With DFT (LDA), we obtain for antipolar orthorhombic (Pbca) Hf0.5Zr0.5O2 with Sn on 37.5% of the cation sites (stress-free, one quasi-random Sn12Hf10Zr10O64 cell) (remark: not checked against measurements) a calculated band gap (counting any defect levels) of 2.97 eV.
Calculations on P21/c HfO₂ with 6.25% of the cations replaced by Ce (clamped to the polar phase's (001) plane at +3% biaxial strain, in its own lowest orientation, one quasi-random Hf30Ce2O64 cell) with DFT-PBEsol (remark: not checked against measurements) yield a calculated band gap (counting any defect levels) of 2.16 eV.
With HSE06 on r²SCAN+rVV10 geometries, we obtain for polar orthorhombic HfO₂ with Ce substituting for 3.12% of the cations (stress-free, one quasi-random Hf31CeO64 cell, uniform polarization reversal with the polar and spacer layers swapping roles) (remark: another path to the same state is lower) a calculated band gap (at the transition state) of 4.22 eV.
Calculations on polar orthorhombic (Pca21) ZrO₂ with Gd on 6.25% of the cation sites and compensating vacancies on 1.56% of the O sites ((111) film at +1% biaxial strain, one quasi-random Zr30Gd2O63 cell) with HSE06 on r²SCAN+rVV10 geometries (remark: not checked against measurements; 4f levels left out) yield a calculated band gap (counting any defect levels) of 5.05 eV.
With r²SCAN+rVV10, we obtain for Ca-substituted m-phase HfO₂ (P21/c) with a Ca cation fraction of 6.25% and a compensating O-vacancy fraction of 3.12% (clamped to the polar phase's (001) plane at 0% biaxial strain, in its own lowest orientation, one quasi-random Hf30Ca2O62 cell) (remark: not checked against measurements) a calculated band gap (counting any defect levels) of 3.96 eV.
Calculations on antipolar o-ZrO₂ (Pbca) with 6.25% Sc cation substitution compensated by 1.56% vacancies on the O sublattice (clamped to the polar phase's (001) plane at -1% biaxial strain, in its own lowest orientation, one quasi-random Zr30Sc2O63 cell) with HSE06 on r²SCAN+rVV10 geometries (remark: not checked against measurements) yield a calculated band gap (counting any defect levels) of 4.97 eV.
Calculations on Si-doped t-HfO₂ (P42/nmc) at 6.25% of cation sites, with dopants filling successive neighbouring cation planes perpendicular to the polar-phase b axis (stress-free, Hf30Si2O64 cell) with HSE06 on r²SCAN+rVV10 geometries (remark: not checked against measurements) yield a calculated band gap (counting any defect levels) of 6.28 eV.
With r²SCAN+rVV10, we obtain for monoclinic ZrO₂, space group P21/c (clamped to the polar phase's (101) plane at +1% biaxial strain, in its own lowest orientation) (remark: not checked against measurements) a calculated band gap of 4.46 eV.
With DFT-PBEsol, we obtain for antipolar o-HfO₂ (Pbca) with 3.12% Ba cation substitution compensated by 1.56% vacancies on the O sublattice (clamped to the polar phase's (001) plane at -1% biaxial strain, in its own lowest orientation, one quasi-random Hf31BaO63 cell) (remark: not checked against measurements) a calculated band gap (counting any defect levels) of 4.11 eV.
Calculations on rs-GaN with 25 cation% Ca and 25 cation% Hf (stress-free, one quasi-random Ga24Ca12Hf12N48 cell) with HSE06 on r²SCAN+rVV10 geometries (remark: this method missed its lab check) yield a calculated band gap (counting any defect levels) of 2.87 eV.
With DFT-PBEsol, we obtain for polar orthorhombic (Pca21) HfO2 with In on 6.25% of the cation sites and compensating vacancies on 1.56% of the O sites ((111) film at +2% biaxial strain, one quasi-random Hf30In2O63 cell) (remark: not checked against measurements) a calculated band gap (counting any defect levels) of 3.53 eV.
Calculations on B3-type GaN with Gd at 8.33% cation-site occupancy (stress-free, one quasi-random Ga44Gd4N48 cell) with HSE06 on r²SCAN+rVV10 geometries (remark: this method missed its lab check; 4f levels left out) yield a calculated band gap (counting any defect levels) of 3.05 eV.
With DFT-HSE06, we obtain for the wurtzite polymorph of ZnO with Se substituting for 8.33 of every 100 anions (stress-free, Zn48O44Se4 cell) (remark: this method missed its lab check) a calculated band gap (counting any defect levels) of 2.24 eV.
With DFT-r2SCAN, we obtain for Hf₀.₅Zr₀.₅O₂, tetragonal, S.G. P42/nmc, cation sites 12.5% In and 12.5% Nb (stress-free, one quasi-random Hf12Zr12In4Nb4O64 cell) (remark: not checked against measurements) a calculated band gap (counting any defect levels) of 3.76 eV.
With HSE06 on r²SCAN+rVV10 geometries, we obtain for MgO in the rock-salt structure with Be occupying 4 of the 16 Mg sites in the cell (one quasi-random cell, (001) film at -1% biaxial strain, space group P1) (remark: not checked against measurements) a calculated band gap of 6.57 eV.
With HSE06 on r²SCAN+rVV10 geometries, we obtain for polar orthorhombic ZrO₂ with Ge substituting for 6.25% of the cations ((111) film at -1% biaxial strain, one quasi-random Zr30Ge2O64 cell, uniform polarization reversal with the polar and spacer layers swapping roles) a calculated band gap (at the transition state) of 5.66 eV.
With DFT (LDA), we obtain for the antipolar Pbca phase of Hf₀.₅Zr₀.₅O₂ with 12.5% Si substitution on the cation sublattice (stress-free, one quasi-random Hf14Zr14Si4O64 cell) (remark: not checked against measurements) a calculated band gap (counting any defect levels) of 3.50 eV.
With DFT-PBEsol, we obtain for layered hexagonal (held flat) Al0.67Sc0.33N with La on 8.33% of the cation sites (clamped to the wurtzite phase's (0001) plane at -1% biaxial strain, one quasi-random Al28Sc16La4N48 cell) (remark: the same calculation in HSE06 missed its lab check) a calculated band gap (counting any defect levels) of 1.07 eV.
With HSE06 on r²SCAN+rVV10 geometries, we obtain for the hexagonal 4H polymorph of BaSnO₃ (stress-free, space group P31c) (remark: not checked against measurements; the 4H hexagonal cell's phonons weren't tested) a calculated band gap of 3.75 eV.
In experiments on CoP2 (P21/c), the band gap is 0.34 eV (powder, temperature dependence of resistivity). With optB88-vdW//rev-vdW-DF2, we obtain for cobalt diphosphide [P2₁/c] (remark: on a k-mesh that can miss the band edges) a calculated band gap of 0.49 eV.
Calculations on rutile TiO₂ with 1 Mg_Ti and 1 V_O per 8-f.u. cell (lowest arrangement found, (101) film clamped to the lattice of MoO2, space group P1) with DFT (LDA) (remark: not checked against measurements; for one orientation of the dopants) yield a calculated band gap of 2.23 eV.
With DFT (LDA), we obtain for wurtzite GaN with Mg on 8.33% of the cation sites and Hf on 8.33% of the cation sites (stress-free, one quasi-random Ga40Mg4Hf4N48 cell) (remark: the same calculation in HSE06 missed its lab check) a calculated band gap (counting any defect levels) of 2.01 eV.
With DFT-PBEsol, we obtain for yttrium-doped tetragonal Hf₀.₅Zr₀.₅O₂ (space group P42/nmc) with Y on 6.25% of its cation sites and compensating vacancies on 1.56% of its O sites (clamped to the polar phase's (001) plane at +1% biaxial strain, in its own lowest orientation, one quasi-random Hf15Zr15Y2O63 cell) (remark: not checked against measurements; the tetragonal cell is distorted, and is tetragonal only on average) a calculated band gap (counting any defect levels) of 4.02 eV.
Calculations on anatase-type TiO₂ with Ti-site co-doping by 1 Gd and 1 Ta per 8 formula units (lowest arrangement found, stress-free, space group P1) with HSE06 on r²SCAN+rVV10 geometries (remark: not checked against measurements; 4f levels left out) yield a calculated band gap of 3.67 eV.
With HSE06 on r²SCAN+rVV10 geometries, we obtain for w-AlN with 6.25% Si and 2.08% compensating vacancies on the cation sublattice ((0001) film at +3% biaxial strain, one quasi-random Al44Si3N48 cell) (remark: this method missed its lab check) a calculated band gap (counting any defect levels) of 3.83 eV.
Calculations on La,F-codoped polar orthorhombic HfO₂ (Pca2₁) with La on 3.12% of cation sites and F on 1.56% of anion sites (stress-free, one quasi-random Hf31LaO63F cell, uniform polarization reversal through the tetragonal structure) with HSE06 on r²SCAN+rVV10 geometries (remark: the tetragonal structure is distorted) yield a calculated band gap (at the transition state) of 6.29 eV.
Calculations on calcium-doped tetragonal Hf₀.₅Zr₀.₅O₂ (space group P42/nmc) with Ca on 3.12% of its cation sites and compensating vacancies on 1.56% of its O sites (clamped to the polar phase's (001) plane at -1% biaxial strain, in its own lowest orientation, one quasi-random Zr16Hf15CaO63 cell) with DFT-r2SCAN (remark: not checked against measurements) yield a calculated band gap (counting any defect levels) of 4.50 eV.
With HSE06 on r²SCAN+rVV10 geometries, we obtain for rutile TiO₂ with 2 Al_Ti and 1 V_O per 16-f.u. cell (lowest arrangement found, (110) film at -1% biaxial strain, space group Fmm2) (remark: not checked against measurements; the rutile cell can't hold a distortion that may lower it; for one orientation of the dopants) a calculated band gap of 3.54 eV.
With HSE06 on r²SCAN+rVV10 geometries, we obtain for a 5-layer stack of InSe in AbbA BccB AbbA BccB AbbA stacking (sites lettered from the bottom, anions in capitals) (remark: not checked against measurements) a calculated band gap of 1.43 eV.
Calculations on beryllium- and tin-codoped wurtzite GaN, with 16.7% and 16.7% of cation sites occupied, respectively (stress-free, one quasi-random Ga32Be8Sn8N48 cell, uniform polarization reversal through the layered hexagonal structure) with HSE06 on r²SCAN+rVV10 geometries yield a calculated band gap (at the transition state) of 1.55 eV.
Calculations on rutile TiO₂ ((001) film strained 50% of the way to the lattice of RhO2, space group P42/mnm) with HSE06 on r²SCAN+rVV10 geometries (remark: not checked against measurements) yield a calculated band gap of 3.43 eV.
With HSE06 on r²SCAN+rVV10 geometries, we obtain for magnesium- and zirconium-codoped wurtzite AlN, with 16.7% and 16.7% of cation sites occupied, respectively (stress-free, one quasi-random Al32Mg8Zr8N48 cell) (remark: this method missed its lab check) a calculated band gap (counting any defect levels) of 3.16 eV.